Computed values

We ran WC on a neutral F interstitial in NaFeAlH6 (P312) (72-atom cell) (remark: doubtful: the cell's symmetry or starting geometry may have kept it from a lower structure) and found that its maximum local spin moment is 0.165 Bohr magnetons. When cotunnite-type MnF2 (Pnma) is calculated with GGA-PBEsol (remark: not the ground state), the maximum local spin moment is 4.381 Bohr magnetons. In the lab, MnF2 (P42/mnm) shows an ordered moment of 5.12 μB (for Mn, neutron powder diffraction). We ran r²SCAN on NbBC (P-6m2) and found that its atomic volume is 9.3 A^3/atom. When Ca2Y4Au4ZnAgIn6 (Imm2) is calculated with GGA-PBEsol, the bulk modulus B0 is 73 GPa. We ran optB86b-vdW on an Al-for-Fe substitution (next to 3 Co, 10 Fe and 1 Ge) in CoFe6Ge (R-3m) (1 in 24) and found that its DOS within ~0.4 eV of EF is 0.779 states/eV per atom, its spin polarisation of the electronic states near the Fermi level is -26.53 %, its total magnetization of the cell is 59.1 Bohr magnetons and its maximum local spin moment is 2.483 Bohr magnetons. When SnLiS2 (10-10) (R-3m) (5.4 Å film) is calculated with r2SCAN+D3(BJ)-ATM (remark: doubtful), the workfunction is 4.87 eV. When a Fe-for-Ge substitution (6-fold site) in CaGe2O5 (Pbam) (1 in 8) is calculated with LDA (remark: doubtful: it includes the strain energy of another functional's geometry), the ΔE_sub is 1.93 eV. We ran r²SCAN on Tl5Br4I (110) (I4/mmm) (10.0 Å film) and found that its E_vac − E_CBM is 2.80 eV. When WTaS2Te2 (P3m1) is calculated with HSE06+D3(BJ) (remark: doubtful: the average over energy may be far from the value at the Fermi level itself, and can even change the other way), the DOS within ~0.4 eV of EF is 0.396 states/eV per atom. When AuPt6Cr (P4/mmm) is calculated with r2SCAN+rVV10, the DOS within ~0.4 eV of EF is 1.047 states/eV per atom, the spin polarisation of the electronic states near the Fermi level is 26.47 % and the maximum local spin moment is 2.929 Bohr magnetons. We ran mBEEF on a neutral Pt self-interstitial in Pt3Sn2S3Se7 (P3m1) (45-atom cell) (remark: doubtful: the cells may differ in a second way, such as a distortion that only some of them made, so their differences needn't come from the stated change) and found that its DOS within ~0.4 eV of EF is 0.175 states/eV per atom. We ran r2SCAN+D3(BJ) on Zr substituting for Ti in TiS3 (P21/m) (1 in 8) and found that its lattice parameter a is 4.996 Å, its b is 3.430 Å, its cell parameter along the c axis is 8.802 Å, its mean distance between the dopant and its 8 nearest neighbours is 2.614 Å and its relative change in mean atomic volume is 1.812 %. When a Zn-for-In substitution (12-fold site) in In5AgY (P4/mmm) (1 in 20) is calculated with SCAN+rVV10, the DOS within ~0.4 eV of EF is 0.377 states/eV per atom. We ran r²SCAN on a (110) film of HgTl (about 11 Å thick, with Mg for the outermost Hg) and found that its workfunction is 3.63 eV. When a neutral Ni-on-Ti antisite in TiNi3Si4 (Pm) (32-atom cell, from the pure elements) is calculated with r2SCAN+rVV10, the energy of formation is -0.15 eV. When AlIn4As3Sb2 (Cm) is calculated with PET-MAD-S 1.6 (machine-learned potential), the atomic volume is 29.6 A^3/atom. When a nanosheet of MoSeTe (Pnnm) (1 layer) is calculated with HSE06+D3, the IP is 5.35 eV. When the (010) surface of Cd3HgSeTe3 (Cm) (11.3 Å film) is calculated with Stillinger-Weber (force field), the surface energy is 0.57 J/m². We ran r²SCAN on the (100) surface of AuAsO4 (I-4) (6.0 Å film) and found that its E_vac − E_CBM is 6.04 eV. When IrIn2O6 (Pnnm) is calculated with GGA-PBEsol, the heat of formation is -1.13 eV per atom. When a neutral Zr-on-Pd antisite defect (site 3 of 4) in Pd9Zr2Mg (P4/mmm) (24-atom cell, from the pure elements) is calculated with SevenNet-0 (machine-learned potential), the energy of formation is 1.50 eV. We ran HSE on PtCoFe (110) (I4mm) (9.5 Å film) and found that its DOS within ~0.2 eV of EF is 0.309 states/eV per atom, its spin polarisation of the electronic states near the Fermi level is -46.07 % and its maximum local spin moment is 3.515 Bohr magnetons. When Sn2AgRh2 (101) (P4/mbm) (11.4 Å film) is calculated with HSE, the DOS within ~0.2 eV of EF is 0.297 states/eV per atom. When BiPdHo (F-43m) is calculated with WC (remark: doubtful: the run may have ended in a false, metastable or unconverged electronic or spin state), the DOS within ~0.2 eV of EF is 0.043 states/eV per atom, the spin polarisation of the electronic states near the Fermi level is 27.40 % and the maximum local spin moment is 4.038 Bohr magnetons. When CuRbCs4Sb2 (R-3m) is calculated with LDA, the calculated bandgap is 0.42 eV. We ran GGA-PBEsol on a Zn-for-Al substitution (7-fold site) in Al3LaGe2 (P63/mmc) (1 in 18) and found that its DOS within ~0.4 eV of EF is 0.459 states/eV per atom. When NiFr2F4 (I4/mmm) is calculated with HSE (remark: doubtful), the effective mass of electrons is 4.62 mₑ. We ran rVV10 on a Co-for-Pt substitution in 1T-PtS2 (1 in 9) and found that its calculated E_LUMO − E_HOMO is 0.000 eV. We ran TM on Sc6GeS5 (C2/m) and found that its DOS within ~0.4 eV of EF is 0.443 states/eV per atom. When HgCd2Te3 (P3m1) is calculated with LDA, the calculated E_LUMO − E_HOMO is 0.092 eV. When a (100) slab of Al2CaTe4 (about 12 Å thick (on the ordered crystal's own axes), with Se for the outermost Te) is calculated with HSE12, the calculated Eg (direct) is 2.853 eV. When a neutral P vacancy (site 4 of 4) in B3P2Sb (P3m1) (48-atom cell, from the pure elements) is calculated with GGA-PBEsol (remark: doubtful: the cell, or its vacuum, may be too small for this result), the energy of formation is 4.16 eV.